Experiment gives CdS (F-43m) a highest zone-centre phonon of 246 cm⁻¹ (film, 4.1 nm, 100 K, in situ resonant Raman). MS2 predicts that zinc-blende CdS (F-43m) (+2% uniaxial strain along [111]) (remark: without LO-TO splitting) has a highest-frequency Γ mode without LO–TO splitting of 230 1/cm.
rigid-ion Morse (force field) gives TiZrBa2O6 (Fm-3m, cubic) (-1% biaxial strain parallel to (001)) (remark: without LO-TO splitting) a highest-frequency Γ mode without LO–TO splitting of 875 1/cm.